First-principles data

TiSiO4 (P2/c), at 8 GPa by rVV10 (remark: doubtful) => mean electron effective mass 2.19 electron masses
YOCl, 2D sheet, at the lattice parameters of BiOCl by HSE06@PBE => ionization potential 8.62 eV
ordered Hf0.25Ti0.75Si (No. 6) by DFT-PBEsol => volume 15.1 Å³ per atom
ordered Cd0.5Mg0.5Te (No. 123) by PW91 (remark: doubtful) => density of states within about 0.4 eV of the Fermi level 0.215 states/eV per atom
HfMoCN (No. 156) by DFT-r2SCAN => formation energy -0.70 eV per atom
KLaZr2O6 (Amm2) by DFT-PBE => hole mass (harmonic mean over directions) 1.460 m_e
ordered Mg0.5Cd0.5S (No. 160), (0001) in-plane biaxial strain of -1% by DFT-PBEsol => strain normal to the (0001) plane 0.896 %
Pb3HfZr2O9 (No. 156), (0001) in-plane biaxial strain of -1.5% by DFT-PBEsol => mean electron effective mass 0.35 electron masses
LiGaSiO4 (No. 12), at 12 gigapascals by PBE0@PBE => calculated band gap 6.91 eV
weberite-type Y3TaO7 (No. 20) by MACE-MPA-0 (machine-learned potential) => volume 13.7 Å³ per atom [experiment: volume = 13.17 Å³/atom (diffraction)]
Sc5In2N7 (No. 12) by DFT-r2SCAN => lattice constant a 14.06 Å, lattice constant b 3.231 Å, lattice constant c 7.857 Å, density 5.542 g/cm³, mean distance to the nearest neighbour 2.251 Å, β of the conventional cell 111.9 °
KBr (No. 216) by BLYP => energy relative to the rocksalt structure 64.90 meV/atom
Mg3Zn3S4Se2 (No. 8) by WC (remark: doubtful: it relaxed to a cell whose proportions differ from the given one's by over 8%) => volume 17.7 Å³ per atom
MgZn2S2Se (No. 156), (0001) in-plane biaxial strain of +1.5% by GW (G0W0@PBEsol) => calculated smallest direct gap 2.516 eV
wurtzite MgSe (P63mc) by DFT-PBEsol => energy relative to the zinc blende structure -5.74 meV/atom
SrZnAsF (P4/nmm) by PBE+D4 => mean electron effective mass 0.22 electron masses
W4PtSi7 (Amm2), at 4 GPa by DFT-r2SCAN => volume 13.6 Å³ per atom
Ta2WMoS8 (Cm), +2.4% biaxial strain in the (001) plane, other dimensions held by DFT-r2SCAN => density of states within about 0.4 eV of the Fermi level 0.365 states/eV per atom
BaSr2Ta3O9 (No. 123) by DFT-PBE => calculated band gap 0.00 eV
Ti2NbVS8 (No. 47), strained +4.5% in shear between [010] and [100] by AM05 => net magnetic moment 0.00 μB per atom
Ni2B (I4/mcm) by DFT (LDA) => volume 8.3 Å³ per atom [experiment: volume = 8.82 Å³/atom (diffraction)]
Ho2Fe12P7 (No. 174) by DFT-PBE => volume 12.0 Å³ per atom
Mg3Al2O6 (No. 160), (0001) in-plane biaxial strain of -0.8% by DFT-PBEsol => mean electron effective mass 0.35 electron masses
ordered Ge0.5Si0.5O2 (No. 65), +2.4% strain along [001], no Poisson relaxation by GW (G0W0@PBE) => calculated smallest direct gap 5.001 eV